DFT results

crystal & space group & case & measured & functional & remark & result \\
\hline
rhombohedral InBiSe$_{3}$ & R3m, no. 160 & - & InBiSe3 (alloy, R-3m): band gap = 0.85 eV (film, optical) & r2SCAN+D4 & - & computed E$_{g}$ 0.90 eV \\
tetragonal In$_{2}$CuPS$_{2}$ & I-4m2, no. 119 & substitutional As on the S site, 25% As doping & - & DFT-PBEsol & - & a-axis lattice constant 4.017 Å; c lattice constant 16.94 Å; average distance from the dopant site to its 4 nearest neighbors 2.486 Å; volume change per atom 2.143 % \\
trigonal silver gallium oxide & P3m1, no. 156 & - & - & DFT-PBE & doubtful & near-Fermi-level density of states (DOS, window half-width ≈ 0.2 eV) 0.160 states/eV per atom \\
WTiMo2Te8 & Pmm2 & neutral Te vacancy (next to 1 Mo and 2 Ti), 24-atom cell & - & r2SCAN+rVV10 & - & near-Fermi-level density of states (DOS, window half-width ≈ 0.4 eV) 0.215 states/eV per atom \\
orthorhombic Si$_{2}$CGe & Pmn2$_{1}$, no. 31 & substitutional In on the Si site (3-fold site), 12.5% In doping & - & DFT-PBEsol & - & near-Fermi-level density of states (DOS, window half-width ≈ 0.4 eV) 0.096 states/eV per atom \\
alpha-quartz silica & - & (0001)-oriented surface, film 9.2 angstroms in thickness & SiO2 (quartz, P3121): mean surface energy = 0.78 J/m² (powder) & optB88-vdW & doubtful: it includes the strain energy of another functional's geometry & surface energy per unit area 2.40 J/m² \\
tetragonal AlGaN$_{2}$ & P4/mmm, no. 123 & (110)-oriented surface, film 12.4 angstroms in thickness & - & PBE+D3(BJ) & - & valence band maximum below the vacuum level 4.31 eV \\
tetragonal perovskite strontium hafnate & - & (100)-oriented surface, film 11.4 angstroms in thickness & - & MACE-MPA-0 (machine-learned potential) & - & surface energy per unit area 1.19 J/m² \\
rhombohedral GeSb$_{2}$Se$_{4}$ & R3m, no. 160 & two-dimensional structure, 1-layer & - & rev-vdW-DF2 & - & cleavage energy 0.37 J/m² \\
trigonal ZnCaO$_{2}$ & P3m1, no. 156 & substitutional Ag on the Ca site (site 1 of 3), on 1 of 12 sublattice sites & - & DFT (r2SCAN) & - & ΔE$_{sub}$ 6.49 eV \\
Fe2P-type barium chloride & - & - & - & HSE06@PBE & - & computed direct gap E$_{g}$,dir 5.832 eV \\
3C-silicon carbide & - & (110)-oriented surface, hydrogen-terminated film, 4.6 Å thick & - & DFT-PBEsol & - & valence band maximum below the vacuum level 5.23 eV \\
cubic manganese & Fm-3m, no. 225 & (111)-oriented surface, film 14.2 angstroms in thickness & - & RPBE & doubtful & near-Fermi-level density of states (DOS, window half-width ≈ 0.2 eV) 1.285 states/eV per atom \\
MgZn2O3 & P21 & neutral O vacancy (next to 3 Mg and 1 Zn), 24-atom cell & MgZn2O3 (alloy, P63mc): band gap = 3.99 eV (film, optical transmission) & HSE06@PBE & - & computed largest energy gap near the Fermi level 2.053 eV; computed energy separation between the highest filled and lowest empty states 2.053 eV \\
Hg2Zn2Se2TeS & R3m & (11-20) surface, 6.4 Å film & - & DFT-PBE & - & computed E$_{g}$ 1.14 eV \\
CsI3 & Pnma & (001) surface, 10.1 Å film & - & DFT (LDA) & - & valence band maximum below the vacuum level 6.09 eV \\